Simulation summary

ScInO$_{3}$ (space group #146)
functional: PBE
computed minimum direct band gap: 3.228 eV

SiO$_{2}$ (silicon dioxide) (space group #141), under 9 GPa pressure
functional: GW (G₀W₀@PBE)
computed energy band gap: 9.59 eV
expt.: SiO2 (hexagonal, P3121) at ambient pressure: band gap 8.9 eV (direct)

ZnMnSe$_{2}$ (space group #12), (001) in-plane biaxial strain of +2%
functional: PBEsol
net spin moment: 0.00 μ_B/atom

MoTaSe$_{2}$Te$_{2}$ (space group #187)
functional: WC
average DOS within approximately ±0.2 eV of the Fermi level: 0.784 states/eV per atom

AlAsO$_{4}$ (aluminium arsenate) (space group #82)
functional: PET-OMat-S (machine-learned potential)
V/N: 17.0 Å³ per atom
expt.: AlAsO4 (P3121): volume 13.61 Å³/atom (173 K, diffraction)

WMo (space group Ama2), +3.6% biaxial strain in the (010) plane
functional: optB88-vdW
average DOS within approximately ±0.2 eV of the Fermi level: 0.557 states/eV per atom

HfTaTi$_{2}$Si$_{4}$ (space group #47), (001) in-plane biaxial strain of +1%
functional: PBEsol
V/N: 15.4 Å³ per atom

AlGaIn5N7 (space group No. 160)
functional: PBE
compression modulus: 134 GPa

TaNbC2 (space group P-6m2)
functional: PBE
average DOS within approximately ±0.2 eV of the Fermi level: 0.435 states/eV per atom
mean Fermi velocity ⟨v$_{F}$⟩: 6.148 10⁵ m/s

V5Si3 (space group P63/mcm)
functional: PBE
spin polarization near E$_{F}$: 1.04 %
largest atomic spin magnetic moment: 0.261 μB

Ga$_{3}$PAs$_{2}$ (space group #44), -2.25% axial strain along [001] at fixed cross-section
functional: HSE06@PBE
computed minimum direct band gap: 1.474 eV

Co$_{2}$LaB$_{2}$ (space group #139)
functional: r2SCAN
average DOS within approximately ±0.2 eV of the Fermi level: 0.413 states/eV per atom

CdBa$_{2}$HgO$_{4}$ (space group #123)
functional: revTPSS
remark: doubtful: it includes the strain energy of another functional's geometry
formation energy from the elements: -1.59 eV per atom

Nb$_{2}$TlCsO$_{7}$ (space group #123), under 8 GPa pressure
functional: PBEsol
average DOS within approximately ±0.4 eV of the Fermi level: 0.250 states/eV per atom

Li7BiO6 (space group R3)
functional: HSE06@PBE
computed energy band gap: 3.78 eV

WTeMoO9 (space group P2/m)
functional: PBE
V/N: 15.5 Å³ per atom

NaBaCeAsO6 (space group No. 216), biaxially strained by -4.5% in the (001) plane
functional: PET-OMat-S (machine-learned potential)
V/N: 13.1 Å³ per atom

ordered Sc$_{0.5}$In$_{0.5}$N (space group #166), +4.5% axial strain along [1-100] at fixed cross-section
functional: PBEsol
strain-induced change in total energy: 26.70 meV/atom
axial stress under uniaxial loading (tensile positive): 15.18 GPa

Hg$_{3}$Cd$_{3}$S$_{4}$Se$_{2}$ (space group #8), -0.8% axial strain in the [100] direction
functional: Stillinger-Weber (force field)
V/N: 25.8 Å³ per atom

PbFCl-type zirconium oxysulfide
functional: PET-OMat-S (machine-learned potential)
V/N: 13.9 Å³ per atom
expt.: ZrOS (P213): volume 15.40 Å³/atom (diffraction)

LaScO$_{3}$ (lanthanum scandate) (space group #156)
functional: PBE
remark: doubtful: it includes the strain energy of another functional's geometry
formation energy from the elements: -3.30 eV per atom

Pb$_{2}$RbO$_{6}$I (space group #225)
functional: PBE
computed minimum direct band gap: 1.927 eV

NiNbSi (space group #216)
functional: r2SCAN
V/N: 15.0 Å³ per atom

V$_{5}$TaC$_{4}$Si$_{2}$ (space group #164)
functional: PET-OMat-S (machine-learned potential)
compression modulus: 218 GPa